Simulation summary

Task: estimate the DFT-PBEsol result for ordered SiTe₀.₅S₁.₅ in C2.
Answer: mean atomic volume 24.7 A^3/atom

Q: What does r2SCAN+rVV10 give for Ge7Sn3 in Imm2?
A: The DOS within ~0.4 eV of E_F is 0.042 states/eV per atom.

Task: estimate the DFT-r2SCAN result for the w-boron nitride(101̄0) surface (8.8 Å thin film) (remark: doubtful: it includes the strain energy of another functional's geometry).
Answer: surface energy σ 2.14 J m⁻²

Task: estimate the DFT-PBE result for YCoC2 in Amm2.
Answer: mean atomic volume 12.0 A^3/atom

Task: estimate the DFT-PBEsol result for hexagonal PtPb.
Answer: mean atomic volume 21.8 A^3/atom
In experiments on it, the volume is 21.49 Å³/atom (diffraction).

Task: estimate the DFT-PBEsol result for a neutral gallium-on-palladium antisite defect in Pd₃Ga₇ in Im3̄m (in the gallium-rich limit, using a cell of 40 atoms).
Answer: formation enthalpy 0.16 eV

Task: estimate the DFT-PBE result for the (010) surface of zirconium oxide (ZrO₂) in Pnma (6.8 Å thin film).
Answer: E_vac − E_CBM 2.18 eV
When ZrO2 (phase not stated) is measured, the electron affinity is 2.5 eV.

Q: What does DFT-r2SCAN give for the (001) surface of Fe4Co in C2/m (10.3 Å film) (remark: doubtful)?
A: The DOS within ~0.2 eV of E_F is 2.007 states/eV per atom.

Q: What does PW91 give for Al₂In₂P₂AsSb in Pmm2?
A: The electron effective mass is 0.07 m_e.

Task: estimate the DFT-PBE result for a zinc substitutional on lithium (site 4 of 6) in Li₁₁Mg in P6̄m2 (1-in-44 replacement).
Answer: DOS within ~0.4 eV of E_F 0.440 states/eV per atom

Q: What does r2SCAN+D4 give for a 2D sheet of cadmium(II) chloride (CdCl₂) in R3̄m (1 ML)?
A: The formation energy from the elements is -1.38 eV atom⁻¹.

Task: estimate the DFT-PBEsol result for a neutral H interstitial in hcp Al in P63/mmc (36-atom cell).
Answer: maximum atomic displacement in the host lattice 0.050 Å

Task: estimate the DFT-PBE result for an antimony substitutional on sulfur in CsLaS₂ in R3̄m (1-in-14 replacement).
Answer: ΔE_sub 3.61 eV

Task: estimate the HSEsol result for an antimony substitutional on sulfur (site 1 of 2) in a sheet of ordered GeS₀.₅Se₀.₅ (dopant: Sb, 25%) (remark: doubtful).
Answer: total spin magnetic moment of the cell 0.500 Bohr magnetons and largest local magnetic moment (spin contribution) 0.071 Bohr magnetons

Task: estimate the DFT-r2SCAN result for Mg2SnS3 in P-3m1.
Answer: calculated lowest direct bandgap 1.895 eV

Q: What does PET-MAD-S 1.6 (machine-learned potential) give for Cs₂LaYZn₂Te₆ in C2/m?
A: The Hill-averaged shear modulus G_H is 11.16 GPa, the Young's modulus (Voigt–Reuss–Hill average) is 27.91 GPa, the highest zone-center phonon frequency of the computed cell is 191.4 cm⁻¹, the mixing energy relative to CsLaZnTe₃ and CsYZnTe₃ in the Cmcm structure is 2.030 meV/atom, the Poisson's ratio ν_H in the Hill approximation is 0.250 and the v_L (polycrystal) is 2.572 km s⁻¹.